DFT results

[DFT (PBE)] ZrTa4C5 [C2/m], neutral vacancy on the carbon sublattice (V_{C}) (next to 5 Ta and 1 Zr), 30-atom supercell, referenced to the pure elements: E_form = 0.6 eV
[mBJ] rock-salt CsF [Fm-3m], Ba substituting for Cs, 1 in 16: theoretical largest energy gap near the Fermi level = 7.291 eV, theoretical electronic gap between occupied and empty levels = 0.000 eV [lab value: undoped CsF (NaCl structure, Fm-3m): band gap = 9.8 eV]
[DFT-LDA] InGaAl2Se6 [R3], neutral hydrogen interstitial (H_{i}), 30-atom supercell, referenced to the pure elements: E_form = 0.9 eV
[PET-OMat-S (machine-learned potential)] orthorhombic molybdenum digermanide(1 0 0) slab, 9.5-Å-thick slab: surface energy per unit area = 1.4 J m-2
[rigid-ion Morse (force field)] BaSr2Ti3O9 [P3m1] (remark: doubtful): polycrystalline shear wave velocity = 4.141 km/s, Θ_D (elastic) = 593.6 K
[DFT (PBE)] ScInAl2O6 [Imm2]: mean bond length at the Sc site for 5-fold coordination = 2.142 Å
[AM05] In3P2Sb [Imm2] (remark: doubtful: it includes the strain energy of another functional's geometry): ΔH_f = -0.1 eV atom⁻¹
[DFT (PBE)] SnGeS2, sheet: ΔE_mix vs. isostructural 2D GeS and 2D SnS = 0.901 meV atom⁻¹
[DFT (PBE)] ZnTeO4 [Pnma]: mean atomic volume = 14 Å3/atom
[DFT (PBE)] Si2Sb3AsO14 [P3]: CBM effective mass = 0.47 m0
[PBE+D3(BJ)] ScNbS2Se2 [C2/m], two-dimensional crystal, thickness of 2 layers: mean nearest-neighbour distance = 2.520 Å, thickness between the outermost atoms = 9.377 Å, mean layer spacing = 6.089 Å
[DFT (PBEsol)] GaAlP2(1 0 0) slab [P-4m2], 9.7-Å-thick slab: EA = 4.5 eV
[revPBE] Zn2SeTe [P3m1], Al substituting for Zn (next to 1 Se and 3 Te), 25% Al: theoretical largest energy gap near the Fermi level = 0.471 eV, theoretical electronic gap between occupied and empty levels = 0.000 eV [lab value: undoped ZnSe0.5Te0.5 (alloy, F-43m): band gap = 2.12 eV]
[rev-vdW-DF2] α-tin monoselenide: mean atomic volume = 27 Å3/atom [lab value: SnSe (Fm-3m): volume = 27.27 Å³/atom (diffraction)]
[DFT (PBEsol)] CaMg2Bi2 [P-3m1]: lattice constant a = 4.733 Å, unit-cell edge length c = 7.598 Å, density = 5.707 g/cm3, mean nearest-neighbour distance = 2.987 Å, shortest interatomic distance d_min = 2.915 Å [lab value: a = 4.724, c = 7.651 Å (173 K, diffraction), density = 5.8 g/cm³ (Al2CaSi2 type, direct density measurement)]
[PBE+D3(BJ)] CdZnCl4 [C2/m], sheet, 2 layers: ionization potential = 7.8 eV
[r²SCAN+rVV10] GeSb2S2Te2 [R3m], two-dimensional crystal, 1 monolayer: cleavage energy E_cl = 0.3 J m-2
[r2SCAN meta-GGA] GaTe (gallium telluride), neutral gallium-on-tellurium antisite (Ga_{Te}) in a sheet, 36 atoms per supercell (remark: doubtful): work function = 4.8 eV
[DFT-LDA] ZrNCl [R-3m]: hole effective mass (harmonic mean over directions) = 0.906 m0
[HSE06 hybrid DFT] RbTlSnF6(11-20) slab [P3m1], 6.2-Å-thick slab: ionization potential = 7.6 eV
[r2SCAN meta-GGA] Mo2VS4Se2 [Cm], two-dimensional crystal, 1 monolayer (remark: doubtful): work function = 5.6 eV
[DFT (PBE)] HfZr [P-6m2], yttrium substituting for zirconium (Y_{Zr}), 1/18 substitution: energy of substitution = 0.4 eV
[DFT-LDA] C16 Zr2Fe: density of states within about 0.4 eV of the Fermi energy = 1.100 states/eV per atom
[DFT (PBEsol)] orthorhombic TiNiSi [Pnma]: lattice constant a = 6.092 Å, b-axis lattice constant = 3.627 Å, unit-cell edge length c = 6.952 Å, density = 5.822 g/cm3, mean nearest-neighbour distance = 2.375 Å, shortest interatomic distance d_min = 2.283 Å [lab value: a = 6.139 Å (powder, Guinier X-ray diffraction, on the paper's own axes)]
[PBE0@PBE] Ge4TeSe3, sheet: ionization potential = 4.9 eV
[r2SCAN meta-GGA] PdAuSn8(0 1 0) slab [C222], 11.5-Å-thick slab: density of states within about 0.2 eV of the Fermi energy = 0.404 states/eV per atom
[HSE06@PBE] Li2O (lithium oxide) [Fm-3m], (1 1 1) slab, 7.9-Å-thick slab: ionization potential = 5.2 eV
[DFT (PBE)] MnCo(11-20) slab [P-6m2], 7.3-Å-thick slab (remark: doubtful): density of states within about 0.2 eV of the Fermi energy = 1.986 states/eV per atom
[HSE06 hybrid DFT] AgNbO3 [P4/mbm]: theoretical E_gap = 2.0 eV [lab value: AgNbO3 (Pbcm): band gap = 2.8 eV (polycrystal, UV-vis absorption)]
[DFT (PBEsol)] B11 TiAg(1 1 0) slab, 6.1-Å-thick slab: density of states within about 0.2 eV of the Fermi energy = 1.253 states/eV per atom
[AM05] PdZnAl4 [I222], magnesium substituting for zinc (Mg_{Zn}), 1-in-4 doping, with -1.2% equibiaxial strain parallel to (100): density of states within about 0.4 eV of the Fermi energy = 0.354 states/eV per atom
[DFT (PBE)] SrGeTeS6(11-20) slab [P312], 6.3-Å-thick slab (remark: doubtful: the cells may differ in a second way, such as a distortion that only some of them made, so their differences needn't come from the stated change): mean nearest-neighbour distance = 2.261 Å, extent of the slab's atomic coordinates along the surface normal = 5.849 Å, shortest interatomic distance d_min = 2.030 Å